Simulation summary

Calculations on a (110)-oriented SnMgAsP surface (space group No. 24) with r²SCAN+rVV10 yield a surface formation energy of 0.84 J/m^2.
With r²SCAN+DMFT at 600 K, paramagnetic, with an assumed rate for phonons, we obtain for VO2 (vanadium oxide) (space group No. 60) (double counting: following, bands: r2scan, kelvin: 600) an electrical resistivity at 600 K from dynamical mean-field theory of 417 μΩ-cm.
Calculations on orthorhombic FeGdO3 with r²SCAN+U yield a calculated energy gap of 2.69 eV. Experimentally, it has a band gap of 2.21 eV (powder, UV-vis absorption).
With r²SCAN, we obtain for a (01-15)-oriented Si2O3 surface (space group No. 167) a vacuum work function of 4.75 eV.
With Meep, on r²SCAN+rVV10 with the gap of HSE06, we obtain for Zn3ZrSb8O17 (space group P1) a wire-grid polarizer extinction ratio at 193 nm of 41.3 dB and a wire-grid transmission for the passed polarisation at 193 nm of 28 %.
With r²SCAN+U, we obtain for Ga2Co2GeO8 (space group No. 12) a compression modulus of 178 GPa.
Calculations on Co4Be17Al3 intermetallic (space group No. 121) (spin-orbit: if heavy) with r²SCAN yield a ρ_ph(300 K) along the best-conducting direction (r2SCAN, SOC-corrected where applicable) of 20.40 μΩ-cm, a r2SCAN electrical resistivity anisotropy ratio (max/min, including any SOC correction) of 1.05, a r2SCAN Ziman electron-phonon resistivity at 77 K, SOC-corrected where applicable of 0.80 μΩ-cm, a phonon-limited (1/ρ)(dρ/dT) at room temperature of 0.529 % per K, a τ_Drude (300 K, r2SCAN, SOC-corrected where applicable) of 29.6 fs and a bare plasma frequency from the r2SCAN functional, after any correction for spin-orbit effects of 2.83 eV.
With r²SCAN+U, with HSE06's ε∞, we obtain for Cu3V2O8 (space group P21/c) a total (electronic + ionic) dielectric constant of 9.8.
With r²SCAN, we obtain for Sc3Rh4Al intermetallic (space group No. 123) a net magnetic moment μ of 0.00 μ_B/atom.
With r²SCANh, we obtain for Ba2GeO4 (space group No. 62) an average volume per atom of 16.9 A^3/atom.
With HSE06, we obtain for CsSnSb (cesium tin antimonide) (space group No. 62) a calculated minimum direct band gap of 1.98 eV and a calculated band gap in the presence of spin-orbit coupling of 1.85 eV.
Calculations on Ti4Pt4AlGe3 (titanium platinum aluminum germanide) (space group No. 215) with r²SCAN yield a site magnetic moment (max.) of 0.22 μB, a magnetisation μ_0M of 0.04 T and an unsigned degree of spin polarisation at E_F of 0.00 %.
Calculations on a (101)-oriented surface of Ta5AlSb2 (tantalum aluminum antimonide) (space group No. 140) with PBEsol yield a surface formation energy of 1.80 J/m^2.
Calculations on Au4Be2Bi intermetallic (space group No. 63) with r²SCAN yield a crystal density of 14.00 g/cm³, a formation energy ΔE_cp relative to the most competing phases of 32 meV atom⁻¹, an E_coh of 3.44 eV per atom and a density of states at the Fermi level of 0.28 per eV per atom.
With an independent-particle absorption spectrum (r²SCAN, shifted to HSE06's gap), we obtain for KHI2 (space group No. 14) (gap: HSE06, wavelength: 589, thickness: 500) a calculated absorption onset relative to the band gap of 0.03 eV, an index of refraction n for 589 nm light of 1.85 and a birefringence Δn at 589 nm of 0.375.
With HSE06, we obtain for Ti7Be4PbSr6BaO26 (space group No. 1) a calculated energy gap of 3.26 eV.
Calculations on BaZrTe3 (barium zirconium telluride) (space group No. 62) with HSE06 yield a calculated minimum direct band gap of 0.34 eV.
Calculations on RbNbO3 (rubidium niobium oxide) (space group No. 160) with r²SCAN yield a crystal density of 5.48 g/cm³, a formation energy ΔE_cp relative to the most competing phases of 28 meV atom⁻¹ and an E_coh of 5.84 eV per atom.
Calculations on Ca6Al4Sb7As (space group Pm) with Meep, on r²SCAN with the gap of HSE06 yield a wire-grid polarizer extinction ratio at 365 nm of 62.3 dB and a wire-grid transmission for the passed polarisation at 365 nm of 57 %.
Calculations on LiVS2 (lithium vanadium sulfide) (space group No. 194) with r²SCAN yield an average volume per atom of 15.1 A^3/atom. In experiments on LiVS2 (P-3m1), the volume is 15.19 Å³/atom (diffraction).
Calculations on Cs5GeSb2As (space group Pnma) with HSE06 yield a net magnetic moment μ of 0.00 μ_B/atom.
Calculations on NH4In4IBr4 (space group P-4) with r²SCAN+rVV10 yield a compression modulus of 18 GPa.
Calculations on ordered Hg0.25Zn0.75Te (space group No. 31) with r²SCAN+rVV10 yield a crystal density of 6.36 g/cm³, a formation energy ΔE_cp relative to the most competing phases of 9 meV atom⁻¹ and an E_coh of 2.39 eV per atom.
With anisotropic Eliashberg theory in r²SCAN, we obtain for SrCa3ZnSi7 (space group P-6m2) (spin-orbit: if heavy) an anisotropic Migdal–Eliashberg critical temperature T_c (r²SCAN, SOC-corrected where applicable) of 13.1 K.